MACE-MPA-0 (machine-learned potential) run on stibiocolumbite (SbNbO4), under biaxial strain of -0.5% in the (001) plane finished: volume = 14.4 Å³ per atom; vs expt.: unstrained SbNbO4 (Pna21): volume = 13.47 Å³/atom (diffraction)
PBE run on Ga3ScCu4O8 [P-3m1, #164] finished: volume = 11.8 Å³ per atom
rev-vdW-DF2 run on Co3Fe [P4/mmm, #123], under biaxial strain of +2% in the (001) plane finished: magnetic moment = 1.81 μB per atom
PBE+D3(BJ) run on ordered AlSe0.75S0.25 [P3m1, #156] finished: electron effective mass = 0.76 electron masses
PET-OMat-S (machine-learned potential) run on In3Ni2 [P-3m1, #164], at p = 6 GPa finished: volume = 17.2 Å³ per atom; vs expt.: In3Ni2 (P-3m1) at ambient pressure: volume = 17.65 Å³/atom (diffraction)
PBEsol run on CuIr2 [I4/mmm, #139] (remark: doubtful: it includes the strain energy of another functional's geometry) finished: formation energy = 0.14 eV per atom
RPBE run on HfZrO4 [Pban] finished: volume = 11.8 Å³ per atom
CHGNet 0.3.0 (machine-learned potential) run on NiAs-type chromium monotelluride [P63/mmc, #194] finished: volume = 23.2 Å³ per atom; vs expt.: volume = 21.31 Å³/atom (diffraction)
PW91 run on ScYP2 [P4/mmm, #123] finished: density of states within about 0.2 eV of the Fermi level = 0.107 states/eV per atom
PBE0@PBE run on K2SeBr6 [Fm-3m] finished: computed smallest direct gap = 3.700 eV
PBEsol run on ordered Ge0.5Si0.5O2 [I-4m2, #119] finished: volume = 9.6 Å³ per atom
PBE run on niobium phosphide (NbP) [P-6m2, #187], at p = 2.5 GPa finished: volume = 15.8 Å³ per atom